DFT results

AlFe2MoN in P4/mmm, No. 123 by DFT (PBEsol) → min. optical phonon freq. at Γ (imag. as negative) 113.8 cm-1
RuB2 in Pmmn, -0.5% biaxial strain in the (100) plane by r2SCAN meta-GGA → min. optical phonon freq. at Γ (imag. as negative) 138.2 cm-1
AgCd3Ta6 in Amm2, No. 38 by r2SCAN meta-GGA (remark: without LO-TO splitting) → highest phonon wavenumber at q = 0 (without LO–TO splitting) 190 cm-1
Sr3N2 (tristrontium dinitride) in P-3m1, No. 164 by r2SCAN meta-GGA → near-Fermi-level density of states (DOS, window half-width ≈ 0.2 eV) 0.857 states/eV per atom
AlCuIr2 in P4mm, No. 99, lattice fixed to that of Ag2CuAl by BLYP → near-Fermi-level density of states (DOS, window half-width ≈ 0.2 eV) 1.047 states/eV per atom, Fermi-surface average of v_F 2.814 10⁵ m/s
Sc5N4 in R-3m, No. 166 by r2SCAN+D3(BJ)-ATM → atomic volume 12.8 A^3/atom
Pt5Mo in Cmmm, No. 65 by PET-OMat-S (machine-learned potential) → heat of formation -0.22 eV per atom
CdZnCuMgSe4 in I-4, No. 82 by DFT (PBEsol) → isotropic aggregate V_P 3.874 km/s, speed of sound (shear waves, polycrystal) 1.603 km/s, elastic-constant Debye temperature T_D 187.4 K
RbCsSbF5 in Amm2, No. 38, +1.6% equibiaxial strain in (100) by HSE06 hybrid DFT → calculated smallest valence-to-conduction band gap at the same k-point 6.154 eV
wolframite-type magnesium wolframate in P2/c, No. 13 by r2SCAN meta-GGA → min. optical phonon freq. at Γ (imag. as negative) 97.73 cm-1
Sn2Co2Ni in P3m1, No. 156 by OFR2 → near-Fermi-level density of states (DOS, window half-width ≈ 0.2 eV) 0.970 states/eV per atom
2H-molybdenum(IV) telluride in P6_3/mmc, No. 194, -2% equibiaxial strain in (0001) by BEEF-vdW → atomic volume 26.1 A^3/atom [expt.: unstrained MoTe2 (P63/mmc): volume = 24.96 Å³/atom (diffraction)]
Zr2RuSi2 in Immm, -1% uniaxial strain along [001] by DFT (PBEsol) → atomic volume 16.3 A^3/atom
CuGeF6 in P-1, -1.5% biaxial strain in the (001) plane by sX-LDA → maximum local spin moment 0.914 μB
GaInSc2N4 in P4mm, No. 99 by DFT (PBEsol) → atomic volume 11.2 A^3/atom
Rh5Mg in P-62m, No. 189, lattice fixed to that of MgCu5 by HSE06 hybrid DFT → near-Fermi-level density of states (DOS, window half-width ≈ 0.2 eV) 0.492 states/eV per atom
Nb2TiSiC4 in P3m1, +1.6% uniaxial strain along [11-20] by HSE06 hybrid DFT → calculated energy gap 0.00 eV
PtGeSi in F-43m, No. 216 by r2SCAN meta-GGA → near-Fermi-level density of states (DOS, window half-width ≈ 0.2 eV) 0.369 states/eV per atom, Fermi-surface average of v_F 9.674 10⁵ m/s, isotropically averaged Drude plasma energy 7.539 eV, direction-averaged ρλ 8.931 10⁻¹⁶ Ω m²
MoWS3Te in P3m1, No. 156 by HSE06+D3(BJ) → calculated smallest valence-to-conduction band gap at the same k-point 1.235 eV
W3V in Immm, No. 71 by DFT (PBEsol) → atomic volume 15.0 A^3/atom
Al2ZnCo3 in P4/mmm, No. 123 by PET-OMat-S (machine-learned potential) (remark: without LO-TO splitting) → highest phonon wavenumber at q = 0 (without LO–TO splitting) 385 cm-1
KHClI in Pm, No. 6 by PBE0 → calculated energy gap 5.79 eV
Ba4SSe3 in P4/mmm, No. 123 by DD-RSH-CAM → calculated energy gap 3.52 eV
Al7P4As3 in R3m, No. 160 by PET-OMAD-S (machine-learned potential) → Hill-averaged shear modulus G_H 38.99 GPa, E_VRH 100.1 GPa, C11 138.2 GPa, C12 52.35 GPa, C13 42.03 GPa, C33 144.4 GPa